Computed values

With r²SCAN+rVV10, we obtain for CeHf2N4 (space group Pnma) a V/N of 12.7 Å³/atom. With r²SCAN, we obtain for trigonal Sc2CoCuSn2 (space group P3m1) a modulus of rigidity (G) of 55 GPa and an E-modulus of 136 GPa. Calculations on rhombohedral Mg3Rh2Cd3 (space group R3m) with r²SCAN yield a modulus of rigidity (G) of 24 GPa and an E-modulus of 66 GPa. Calculations on tetragonal BaCu8P4 (space group I4/m) with r²SCAN yield a V/N of 15.2 Å³/atom. Experimentally, it has a volume of 15.49 Å³/atom (diffraction). Calculations on monoclinic Ag2ZnSiO4 (space group Pc) with r²SCAN+rVV10 yield a total magnetic moment per atom of 0.00 μB/atom. With r²SCAN, we obtain for orthorhombic Sc7Ge2Te2 (space group Imm2) a bulk modulus B_0 of 76 GPa. With r²SCAN+U, we obtain for orthorhombic Mo4O11 (space group Pmc2_1) a formation enthalpy of -1.93 eV/atom. Measurements on Mo4O11 (phase not stated) find a formation enthalpy of -2809.3 kJ/mol (298 K). Calculations on monoclinic GdPd3As2 (space group C2/m) with r²SCAN yield a modulus of rigidity (G) of 39 GPa and an E-modulus of 105 GPa. With r²SCAN+rVV10, we obtain for rhombohedral VZn6 (space group R-3) a largest atomic magnetic moment of 2.23 Bohr magnetons, a saturation magnetization of 0.00 T, an absolute DOS spin polarization at E_F of 0.00 % and an energy of the lowest non-ferromagnetic order relative to the ferromagnetic state of -6 meV per magnetic atom. Calculations on orthorhombic Hf2ZnB2 (space group Cmmm) with r²SCAN yield a mass per unit volume of 11.35 g/cm^3, a formation energy with respect to competing phases of -8 meV/atom, a crystal binding energy relative to isolated atoms of 6.06 eV/atom and a density of states at the Fermi energy of 0.19 per eV per atom. With r²SCAN, we obtain for the tetragonal Sc2PdAl8(1 1 3) surface (space group P4/mmm) a specific surface energy of 1.30 J m⁻². Calculations on rhombohedral Sc2MgO (space group R-3m) with GGA-PBEsol yield a V/N of 16.9 Å³/atom.